We ran DFT-PBEsol on BaFe$_2$I$_2$P$_2$ [Immm, orthorhombic] (spins alternating (110) planes) and found that its density is 4.981 g/cm³ and its mean distance to the nearest neighbour is 2.394 Å.
We ran DFT-PBEsol on OSc$_2$SeTe [Cm, monoclinic] (remark: doubtful: the cells may differ in a second way, such as a distortion that only some of them made, so their differences needn't come from the stated change) and found that its density is 5.252 g/cm³, its mean distance to the nearest neighbour is 2.439 Å, its lattice constant a is 6.322 Å, its lattice constant b is 10.97 Å, its lattice constant c is 8.810 Å and its β of the conventional cell is 104.0 °.
We ran rev-vdW-DF2 on SbB2N3 [C2/m] and found that its density is 4.121 g/cm³, its mean distance to the nearest neighbour is 1.556 Å, its lattice constant a is 14.04 Å, its lattice constant b is 2.716 Å, its lattice constant c is 9.051 Å and its β of the conventional cell is 120.1 °.
We ran DFT-PBEsol on HfO$_6$Sr$_2$Ti [P4/mcc, tetragonal] and found that its density is 6.492 g/cm³, its mean distance to the nearest neighbour is 2.106 Å, its lattice constant a is 5.598 Å and its lattice constant c is 8.123 Å.
When GeO$_8$Si$_3$ [Pmm2, orthorhombic] is calculated with DFT-PBEsol, the density is 4.785 g/cm³, the mean distance to the nearest neighbour is 1.779 Å, the lattice constant a is 6.014 Å, the lattice constant b is 6.017 Å and the lattice constant c is 5.464 Å.
We ran DFT (r2SCAN) on cadmium indium telluride (CdIn$_2$Te$_4$) [Ama2, orthorhombic] and found that its density is 5.541 g/cm³, its mean distance to the nearest neighbour is 2.801 Å, its lattice constant a is 9.005 Å, its lattice constant b is 8.995 Å and its lattice constant c is 12.62 Å. Measurements on CdIn2Te4 (tetragonal, I-4) find a density of 5.88 g/cm³.
When B2 NiTi [Pm$\bar{3}$m, cubic] is calculated with DFT-PBEsol, the density is 6.759 g/cm³, the mean distance to the nearest neighbour is 2.571 Å, the lattice constant a is 2.969 Å and the mean distance from the Ti site to its 8 nearest neighbours is 2.571 Å. As measured, it has a density of 6.5 g/cm³ (β) and a = 3.015 Å (B2, 298 K).
When K3MoI6 [Fm-3m] is calculated with DFT (r2SCAN), the density is 3.572 g/cm³, the mean distance to the nearest neighbour is 3.157 Å, the lattice constant a is 12.19 Å and the mean distance from the I site to its first shell of neighbours is 2.806 Å.
When GaGeS$_4$Sb [I$\bar{4}$m2, tetragonal] is calculated with DFT-PBE, the density is 4.362 g/cm³, the mean distance to the nearest neighbour is 2.565 Å, the lattice constant a is 5.363 Å, the lattice constant c is 10.39 Å and the mean distance from the Ga site to its 6 nearest neighbours is 2.606 Å.
When B$_2$In$_3$N$_6$Sc [Cm, monoclinic] is calculated with DFT-PBEsol, the density is 5.892 g/cm³, the mean distance to the nearest neighbour is 1.771 Å, the lattice constant a is 11.76 Å, the lattice constant b is 3.186 Å, the lattice constant c is 7.828 Å and the β of the conventional cell is 107.9 °.
When CsCl-type PdLi [Pm-3m] is calculated with DFT-PBEsol, the density is 7.292 g/cm³, the mean distance to the nearest neighbour is 2.559 Å, the lattice constant a is 2.955 Å and the mean distance from the Li site to its 8 nearest neighbours is 2.559 Å. Measurements on PdLi (Pm-3m) find a = 2.986 Å (diffraction).
When hcp rhenium [P6$_3$/mmc, hexagonal] is calculated with DFT-PBEsol, the density is 21.25 g/cm³, the mean distance to the nearest neighbour is 2.731 Å, the lattice constant a is 2.750 Å, the lattice constant c is 4.443 Å and the mean distance from the Re site to its 12 nearest neighbours is 2.740 Å. Experimentally, Re (P63/mmc) has a density of 21200 kg/m³ (hcp) and a = 2.761, c = 4.458 Å (hcp, X-ray diffraction).
We ran DFT (LDA) on AgSb2Au [Cmmm] and found that its density is 10.63 g/cm³, its mean distance to the nearest neighbour is 2.918 Å, its lattice constant a is 3.122 Å, its lattice constant b is 5.544 Å, its lattice constant c is 9.897 Å and its mean distance from the Sb site to its 10 nearest neighbours is 3.067 Å.
We ran DFT-PBE on C$_5$Hf$_2$Ta$_3$ [C2/m, monoclinic] and found that its density is 13.64 g/cm³, its mean distance to the nearest neighbour is 2.251 Å, its lattice constant a is 10.14 Å, its lattice constant b is 4.548 Å, its lattice constant c is 7.164 Å and its β of the conventional cell is 135.0 °.
We ran PBE+D3(BJ) on Ga$_2$S$_3$Sb$_2$Te$_3$ [Cm, monoclinic] and found that its density is 5.223 g/cm³, its mean distance to the nearest neighbour is 2.475 Å, its lattice constant a is 21.10 Å, its lattice constant b is 3.985 Å, its lattice constant c is 6.524 Å and its β of the conventional cell is 92.64 °.
When Sb4AlP5 [R3m] is calculated with DFT-PBE, the density is 3.389 g/cm³, the mean distance to the nearest neighbour is 2.535 Å, the lattice constant a is 3.800 Å, the lattice constant c is 78.64 Å and the mean distance from the Sb site to its 4 nearest neighbours is 2.908 Å.